EAM (force field) predicts that Al2 Cu1 Ta1 (space group I4/mmm) (shear strain of +2.25% between the [100] and [001] directions) (remark: doubtful: it relaxed to a cell whose proportions differ from the given one's by over 8%) has a strain energy of 0.858 meV/atom and a shear stress of 0.787 GPa. PBE predicts that Sr2HfTiO6 (space group P4/mmm) has a ΔHf of -3.3 eV atom⁻¹. PBE predicts that a 2D form of ordered Sn0.5Ge0.5Se (uniaxial ΔL/L0 = +0.8% along the in-plane direction orthogonal to a shortest lattice vector) (remark: doubtful: the k-points may have missed a band edge, or a crossing of bands) has a computed min. direct gap of 1.273 eV. PET-MAD-S 1.6 (machine-learned potential) gives C1 Hf1 Mo1 N1 (space group R3m) (remark: without LO-TO splitting) a highest phonon wavenumber at q = 0 (without LO–TO splitting) of 648 cm-1. r²SCAN gives ordered In0.5Al0.5N (space group P3m1) a V/N of 13 Å³/atom. MACE-MPA-0 (machine-learned potential) predicts that Al1 La1 Mg1 O4 (space group I4mm) (remark: without LO-TO splitting) has a highest phonon wavenumber at q = 0 (without LO–TO splitting) of 809 cm-1. PBE predicts that Ge1 Si1 Ta1 (space group I4mm) (under biaxial strain of +1.5% in the (001) plane) has a perpendicular strain ε⊥ along the (001) normal of -0.674 %. PET-OMat-S (machine-learned potential) gives Al4As3Sb (space group Amm2) a modulus of rigidity (Hill average) of 35.53 GPa, a VRH Young's modulus of 89.32 GPa, a Hill-averaged Poisson ratio of 0.257, a Vickers hardness predicted by an empirical model of 5.365 GPa, a longitudinal wave speed cL in a polycrystal of 5.383 km s⁻¹ and a polycrystalline shear wave velocity of 3.078 km s⁻¹. HSE06 gives In2ClI (space group Amm2) (+1.2% biaxial strain in the (001) plane) a computed min. direct gap of 1.764 eV. GLLB-SC predicts that Cd2SSe (space group P3m1) has a computed min. direct gap of 1.725 eV. PBEsol predicts that ZnMn2Se4 (space group Fd-3m) (-1% biaxial strain in the (001) plane) has a theoretical density of 5.754 g/cm3, an average nearest-neighbour interatomic distance of 2.448 Å, a shortest bond length from Mn to its first coordination sphere of 2.507 Å, a distance from Mn to its farthest first-shell neighbor of 2.531 Å and a perpendicular strain ε⊥ along the (001) normal of 1.321 %. HSEsol gives a 2D form of Al1 P1 Se2 Te2 (same cell size and shape as AlVSe2Te2) (remark: doubtful: this k-mesh is coarse for a metal) a WF of 5.3 eV. PBE+U gives Co5 Cu1 O8 (space group R-3m) a ΔHf of -1.3 eV atom⁻¹. PBE predicts that Cd2 Hg2 S3 Se1 (space group P3m1) has a modulus of rigidity (Hill average) of 15.37 GPa, a VRH Young's modulus of 41.76 GPa, a c11 of 71.34 GPa, a c12 of 42.36 GPa, a c13 of 33.63 GPa and a c33 of 80.89 GPa. PBE gives Co3 Fe4 Pt1 (space group P4/mmm) (same cell size and shape as Fe4Co3Ni) a density of states N(E) averaged over approximately EF ± 0.2 eV of 0.995 states/eV per atom, a spin polarization P close to the Fermi level of -69.88 % and a highest spin magnetic moment among all atomic sites of 2.725 μ_B. PBEsol gives Ge1 Mo1 O5 (space group Pmn2_1) a ΔHf of -1.7 eV atom⁻¹. PBE gives Hf1 O5 W1 (space group I4mm) (at p = 9 GPa) a V/N of 18 Å³/atom. PBE gives Bi1 Cl6 Cs2 Tl1 (space group Fm-3m) a V/N of 39 Å³/atom. PET-MAD-S 1.6 (machine-learned potential) predicts that fluorite-type PtIn2 has an incompressibility of 88 GPa. MACE-MPA-0 (machine-learned potential) gives rock-salt TiB (space group Fm-3m) (remark: without LO-TO splitting) a highest phonon wavenumber at q = 0 (without LO–TO splitting) of 479 cm-1. HSE06 predicts that a 2D form of Mo1 Se1 Te1 has a computed min. direct gap of 1.908 eV. PBE gives Ge2 Ni1 Pd3 Si2 (space group Pm) (+1.5% strain along [100], no Poisson relaxation) an average nearest-neighbour interatomic distance of 2.435 Å, a shortest bond length from Ni to its first coordination sphere of 2.409 Å and a distance from Ni to its farthest first-shell neighbor of 2.509 Å. LDA predicts that ordered In0.75Ga0.25N (space group Pm) has a V/N of 14 Å³/atom. PBE gives Cu1 Ge2 O5 Ti1 (space group P3m1) (remark: doubtful: it includes the strain energy of another functional's geometry) a ΔHf of -1.4 eV atom⁻¹. PBE gives TiTa (space group Cmmm) (+0.5% biaxial strain in the (010) plane) a V/N of 18 Å³/atom. MACE-MPA-0 (machine-learned potential) gives Ga1 In2 O6 Sc1 (space group R3) (under biaxial strain of +1.5% in the (0001) plane) a strain energy of 5.305 meV/atom and a mean in-plane stress (negative in compression) of 4.692 GPa. GLLB-SC gives BN (space group P63/mmc) (-1% biaxial strain in the (0001) plane) (remark: doubtful) a harmonic average of the effective mass of holes over crystal directions of 1.418 m₀. HSE06@PBE gives Al1 H3 (space group Pnnm) (+2% strain applied along the [100] axis) a computed min. direct gap of 4.388 eV. As measured, unstrained Al1 H3 (R-3c) has an optical gap of 3.72 eV (powder, UV-vis diffuse reflectance absorption edge). PBEsol predicts that ScInN2 (space group P4/mmm) has an electron band mass of 0.11 m₀. PBEsol predicts that ordered Ta1.5Nb1.5Si2 (space group Amm2) (under biaxial strain of +1.6% in the (001) plane) has a density of states N(E) averaged over approximately EF ± 0.2 eV of 0.642 states/eV per atom. PBEsol gives Hf1 Nb1 (space group Cm) a V/N of 19 Å³/atom. PET-MAD-S 1.6 (machine-learned potential) gives AgSrN (space group P42/mmc) a V/N of 20 Å³/atom.